{"formula": "skippenite (Bi2Se2Te)", "sg": "R-3m", "case": "-1.5% biaxial strain in the (0001) plane", "xc": "r2SCAN+D3(BJ)", "lattice constant a [Å]": 4.169, "lattice constant c [Å]": 30.31, "density [g/cm³]": 7.680, "mean distance to the nearest neighbour [Å]": 2.928, "shortest distance from Bi to its first shell of neighbours [Å]": 2.855, "longest distance from Bi to its first shell of neighbours [Å]": 3.221, "experiment": "unstrained Bi2Se2Te (skippenite, R-3m): density 7.94 g/cm³ (calculated from X-ray cell); unstrained Bi2Se2Te (tetradymite type, R-3m): a = 4.218, c = 29.24 Å"}
{"formula": "SnGe7C4", "sg": "P3m1", "case": "+1% uniaxial strain along [11-20]", "xc": "r²SCAN", "lattice constant a [Å]": 3.523, "lattice constant c [Å]": 17.80, "density [g/cm³]": 5.823, "mean distance to the nearest neighbour [Å]": 2.088, "shortest distance from Ge to its first shell of neighbours [Å]": 1.970, "longest distance from Ge to its first shell of neighbours [Å]": 2.447}
{"formula": "Sr2BeN2", "sg": "I4/mmm", "xc": "r²SCAN", "lattice constant a [Å]": 3.815, "lattice constant c [Å]": 11.84, "density [g/cm³]": 4.093, "mean distance to the nearest neighbour [Å]": 1.955}
{"formula": "GeO2", "sg": "I4/m", "xc": "r²SCAN", "lattice constant a [Å]": 9.753, "lattice constant c [Å]": 2.864, "density [g/cm³]": 5.102, "mean distance to the nearest neighbour [Å]": 1.875, "experiment": "GeO2 (α): density 6.239 g/cm³"}
{"formula": "Mg3TaN3", "sg": "Cmcm", "case": "+1% biaxial strain in the (100) plane", "xc": "r²SCAN", "lattice constant a [Å]": 7.748, "lattice constant b [Å]": 10.70, "lattice constant c [Å]": 4.470, "density [g/cm³]": 5.301, "mean distance to the nearest neighbour [Å]": 2.021, "shortest distance from N to its first shell of neighbours [Å]": 1.915}
{"formula": "RbAu2AsSe4", "sg": "I222", "case": "at 1.5 GPa", "xc": "HSE", "lattice constant a [Å]": 6.497, "lattice constant b [Å]": 8.148, "lattice constant c [Å]": 8.760, "density [g/cm³]": 6.232, "mean distance to the nearest neighbour [Å]": 2.515, "mean distance from the As site to its 4 nearest neighbours [Å]": 2.341}
{"formula": "BaTiNb2O8", "sg": "P-3m1", "xc": "r²SCAN", "lattice constant a [Å]": 5.775, "lattice constant c [Å]": 7.053, "density [g/cm³]": 4.067, "mean distance to the nearest neighbour [Å]": 1.922, "shortest distance from Ti to its first shell of neighbours [Å]": 1.945, "longest distance from Ti to its first shell of neighbours [Å]": 1.945}
{"formula": "TaNb2Al", "sg": "P4/mmm", "xc": "r²SCAN", "lattice constant a [Å]": 3.395, "lattice constant c [Å]": 6.046, "density [g/cm³]": 9.384, "mean distance to the nearest neighbour [Å]": 2.828}
{"formula": "Cs2Na2SeTe", "sg": "P4mm", "xc": "r²SCAN", "lattice constant a [Å]": 5.152, "lattice constant c [Å]": 8.393, "density [g/cm³]": 3.864, "mean distance to the nearest neighbour [Å]": 3.274}
{"formula": "Co2RuAl3", "sg": "P4/mmm", "xc": "r²SCAN", "lattice constant a [Å]": 2.890, "lattice constant c [Å]": 8.623, "density [g/cm³]": 6.912, "mean distance to the nearest neighbour [Å]": 2.488}
{"formula": "ZrNbGe2Sb2", "sg": "P4mm", "xc": "r²SCAN", "lattice constant a [Å]": 3.773, "lattice constant c [Å]": 8.483, "density [g/cm³]": 7.878, "mean distance to the nearest neighbour [Å]": 2.805}
{"formula": "B7NP6", "sg": "I-4m2", "case": "-1.2% uniaxial strain along [001]", "xc": "HSE", "lattice constant a [Å]": 3.124, "lattice constant c [Å]": 30.39, "density [g/cm³]": 3.084, "mean distance to the nearest neighbour [Å]": 1.892, "shortest distance from P to its first shell of neighbours [Å]": 1.923, "longest distance from P to its first shell of neighbours [Å]": 1.930}
{"formula": "AlBr2I", "sg": "P-1", "case": "at 2 GPa", "xc": "r2SCAN+D3(BJ)", "lattice constant a [Å]": 6.655, "lattice constant b [Å]": 6.685, "lattice constant c [Å]": 7.354, "density [g/cm³]": 4.217, "mean distance to the nearest neighbour [Å]": 2.331, "mean distance from the Al site to its 2 nearest neighbours [Å]": 2.246}
{"formula": "SnPtS3Te", "sg": "Pm", "xc": "r2SCAN+D3(BJ)", "lattice constant a [Å]": 5.816, "lattice constant b [Å]": 3.736, "lattice constant c [Å]": 6.405, "density [g/cm³]": 6.417, "mean distance to the nearest neighbour [Å]": 2.467, "mean distance from Te to its 3 nearest neighbours [Å]": 2.705}
{"formula": "antiperovskite Sc3InN", "sg": "Pm-3m", "xc": "r²SCAN", "lattice constant a [Å]": 4.455, "density [g/cm³]": 4.954, "mean distance to the nearest neighbour [Å]": 2.412, "experiment": "a = 4.45 Å (powder)"}
{"formula": "Hf2Ti2O", "sg": "P4/mmm", "case": "+2% uniaxial strain along [110]", "xc": "r²SCAN", "lattice constant a [Å]": 4.298, "lattice constant c [Å]": 4.407, "density [g/cm³]": 9.564, "mean distance to the nearest neighbour [Å]": 2.331, "shortest distance from Ti to its first shell of neighbours [Å]": 2.149, "longest distance from Ti to its first shell of neighbours [Å]": 2.149}
{"formula": "Au2Tl2I3Br5", "sg": "P1", "case": "+1.5% biaxial strain in the (001) plane", "xc": "r2SCAN+rVV10", "lattice constant a [Å]": 7.966, "lattice constant b [Å]": 8.025, "lattice constant c [Å]": 8.442, "density [g/cm³]": 6.199, "mean distance to the nearest neighbour [Å]": 2.659, "shortest distance from Tl to its first shell of neighbours [Å]": 3.366}
{"formula": "SnPb3F4Br4", "sg": "Cm", "case": "-1.6% uniaxial strain along [010]", "xc": "rVV10", "lattice constant a [Å]": 12.25, "lattice constant b [Å]": 8.870, "lattice constant c [Å]": 6.656, "density [g/cm³]": 5.878, "mean distance to the nearest neighbour [Å]": 2.583, "shortest distance from Sn to its first shell of neighbours [Å]": 2.232}
{"formula": "Ba4PoTe3", "sg": "Pm-3m", "xc": "r²SCAN", "lattice constant a [Å]": 7.098, "density [g/cm³]": 5.298, "mean distance to the nearest neighbour [Å]": 3.549}
{"formula": "AgInTe2", "sg": "I-42m", "xc": "r²SCAN", "lattice constant a [Å]": 6.361, "lattice constant c [Å]": 13.87, "density [g/cm³]": 5.654, "mean distance to the nearest neighbour [Å]": 2.685, "shortest distance from In to its first shell of neighbours [Å]": 2.858, "longest distance from In to its first shell of neighbours [Å]": 2.858, "experiment": "AgInTe2 (chalcopyrite, I-42d): density 6.12 g/cm³ (X-ray)"}
{"formula": "D022 VAl3", "case": "-0.5% biaxial strain in the (110) plane", "xc": "r²SCAN", "lattice constant a [Å]": 3.737, "lattice constant c [Å]": 8.200, "density [g/cm³]": 3.825, "mean distance to the nearest neighbour [Å]": 2.634, "shortest distance from V to its first shell of neighbours [Å]": 2.634, "longest distance from V to its first shell of neighbours [Å]": 2.774, "experiment": "unstrained VAl3 (tetragonal, I4/mmm): a = 3.78, c = 8.322 Å"}
{"formula": "RbReCl6", "sg": "R-3", "xc": "r²SCAN", "lattice constant a [Å]": 9.349, "lattice constant c [Å]": 8.587, "density [g/cm³]": 3.713, "mean distance to the nearest neighbour [Å]": 2.467, "shortest distance from Rb to its first shell of neighbours [Å]": 3.500, "longest distance from Rb to its first shell of neighbours [Å]": 3.633}
{"formula": "chalcopyrite CuGaSe2", "sg": "I-42d", "case": "at 1 GPa", "xc": "r²SCAN", "lattice constant a [Å]": 5.584, "lattice constant c [Å]": 11.05, "density [g/cm³]": 5.612, "mean distance to the nearest neighbour [Å]": 2.403, "shortest distance from Cu to its first shell of neighbours [Å]": 2.397, "longest distance from Cu to its first shell of neighbours [Å]": 2.397, "experiment": "CuGaSe2 (chalcopyrite, I-42d) at ambient pressure: a = 5.618, c = 11.01 Å (298 K), density 5.56 g/cm³"}
{"formula": "Ga7N2P2As3", "sg": "R3m", "case": "-0.75% biaxial strain in the (0001) plane", "xc": "r²SCAN", "lattice constant a [Å]": 3.723, "lattice constant c [Å]": 64.58, "density [g/cm³]": 5.160, "mean distance to the nearest neighbour [Å]": 2.207, "shortest distance from Ga to its first shell of neighbours [Å]": 1.943, "longest distance from Ga to its first shell of neighbours [Å]": 2.439}